| formula | space group | system | measured | method | remark | result |
|---|---|---|---|---|---|---|
| VNbO4 | P2_1/m, No. 11 | +6.75% shear strain between [001] and [100] | - | HSE06 | - | net magnetic moment μ 0.33 μ_B/atom |
| ordered BaTa0.5Nb0.5O3 | P4/mmm, No. 123 | - | - | TPSS | doubtful: it includes the strain energy of another functional's geometry | E_f -2.90 eV/atom |
| Er2SbSe | R-3m, No. 166 | - | - | PET-OMat-S (machine-learned potential) | - | shear modulus (VRH average) 34.03 GPa; Young's modulus (Voigt–Reuss–Hill average) 87.07 GPa; elastic tensor component C11 108.4 GPa; elastic tensor component C12 34.97 GPa; elastic tensor component C13 52.93 GPa; elastic tensor component C33 93.78 GPa |
| Ag2CdSiS2Se2 | C2, No. 5 | +1.6% uniaxial strain along [010], other dimensions held | - | r2SCAN | - | orientationally averaged effective hole mass (harmonic average) 1.053 m₀; strain energy per atom 1.170 meV/atom; uniaxial stress σ (positive in tension) 1.104 GPa |
| Mo2NbPtSe8 | P2/m, No. 10 | at 2 GPa | - | GFN1-xTB (tight binding) | doubtful: it relaxed to a cell whose proportions differ from the given one's by over 8% | DOS near EF (about ±0.4 eV) 0.902 states/eV per atom |
| velikite (Cu2HgSnS4) | - | at 8 GPa | Cu2HgSnS4 (I-42m) at ambient pressure: band gap = 0.83 eV (powder, UV/Vis/NIR diffuse reflectance) | MS2 | - | calculated bandgap energy 0.00 eV |
| La2NiAl4Ge2 | I4/mmm, No. 139 | +2.4% biaxial strain in the (100) plane | - | r2SCAN | - | average volume per atom 20.8 Å³ per atom |
| YScTl2Te4 | P2/m, No. 10 | - | - | MS1 | - | orientationally averaged effective hole mass (harmonic average) 0.189 m₀ |
| TaCo3Al2 | P4/mmm, No. 123 | - | - | MACE-MPA-0 (machine-learned potential) | - | bulk modulus K 196 GPa |
| ZnSnO3 | R-3c, No. 167 | - | - | r2SCAN | - | electron band mass 0.21 m₀ |
| Ta3TiC2Si2 | P3m1, No. 156 | - | - | PBEsol | - | bulk modulus K 218 GPa |
| LaInCu2Te4 | P2/m, No. 10 | - | - | r2SCAN | - | mean bond length between the La site and its 6 nearest neighbours 3.213 angstrom |
| GeBi2Se2Te2 | R-3m | at 2 GPa | - | PBEsol | - | DOS near EF (about ±0.2 eV) 0.425 states/eV per atom |
| CaTiF6 | Fm-3m | -1% biaxial strain in the (001) plane | - | HSE06 | - | calculated bandgap energy 7.10 eV |
| YBiO2Te | P21/m | - | - | MACE-MPA-0 (machine-learned potential) | - | bulk modulus K 58 GPa |
| Ca5Bi2O2 | P4/mmm | +3.6% biaxial strain in the (001) plane | - | SOGGA11 | - | average volume per atom 27.2 Å³ per atom |